{"compound": "Mn2FeCo", "system": "(11-20) film, about 7 Å thick, with Cr for the outermost Mn", "method": "r2SCAN meta-GGA", "remark": "doubtful", "net moment [μB per atom]": 1.92}
{"compound": "intermetallic Ru₄CoAl₅", "space_group": "P4/mmm, No. 123", "system": "(110)-oriented surface, 6.3 Å slab", "method": "GGA-PBEsol", "net moment [μB per atom]": 0.07}
{"compound": "BaSrRu2Ir2O12", "space_group": "C2", "method": "HSE06 hybrid DFT", "remark": "doubtful", "net moment [μB per atom]": 0.11}
{"compound": "NiSnO3", "space_group": "R-3", "system": "(0001) surface, 9.2 Å film", "method": "r2SCAN meta-GGA", "net moment [μB per atom]": 0.40}
{"compound": "intermetallic Co₂Pt₂Ni₅", "space_group": "C2/m, No. 12", "method": "WC", "net moment [μB per atom]": 0.86}
{"compound": "FeCaPC", "space_group": "P4/nmm, No. 129", "method": "r²SCAN+rVV10", "net moment [μB per atom]": 0.32}
{"compound": "Nb", "system": "(001) slab, ≈14 Å thick, Nb → Ti substitution at the outermost Nb sites", "method": "HSE12", "net moment [μB per atom]": 0.73}
{"compound": "gadolinium manganese silicide GdMn₂Si₂", "space_group": "I4/mmm, No. 139", "system": "(100)-oriented surface, 3.9 Å slab", "method": "HSE06 hybrid DFT", "net moment [μB per atom]": 3.10}
{"compound": "intermetallic Co₄Pt₅Zn", "space_group": "P4/mmm, No. 123", "system": "(110)-oriented surface, 5.7 Å slab", "method": "HSE06 hybrid DFT", "remark": "doubtful: the cells may be in different spin or electronic states, so their differences needn't come from the stated change", "net moment [μB per atom]": 1.11}
{"compound": "intermetallic Mg₃Gd₂Ni₂", "space_group": "Cmmm, No. 65", "system": "(110)-oriented surface, 11.4 Å slab", "method": "HISS", "net moment [μB per atom]": 2.15}
{"compound": "intermetallic CoAu₈", "space_group": "I4/mmm, No. 139", "method": "r²SCAN-L", "remark": "not the ground state", "net moment [μB per atom]": 0.18}
{"compound": "manganese iron boride MnFeB₂", "space_group": "Pmc2₁, No. 26", "method": "GGA-PBEsol", "net moment [μB per atom]": 0.77, "observed": "MnFeB2 (alloy, Pnma): saturation moment per atom 0.6816 μB (magnetometry)"}
{"compound": "neodymium iron silicide NdFe₂Si₂", "space_group": "I4/mmm, No. 139", "system": "(101)-oriented surface, 7.3 Å slab", "method": "GGA-PBEsol", "net moment [μB per atom]": 0.99}
{"compound": "calcium manganese gallium germanide Ca₃MnGa₃Ge₂", "space_group": "P6̄2m, No. 189", "system": "(101̄0)-oriented surface, 18.1 Å slab", "method": "HSE06 hybrid DFT", "net moment [μB per atom]": 0.46}
{"compound": "cobalt nickel palladium antimonide Co₂NiPd₁₁Sb₂", "space_group": "I4/mmm, No. 139", "method": "SOGGA11", "net moment [μB per atom]": 0.43}
{"compound": "potassium sodium chromium oxide KNa₂CrO₄", "space_group": "I4̄2m, No. 121", "system": "(100)-oriented surface, 11.5 Å slab", "method": "HISS", "net moment [μB per atom]": 0.12}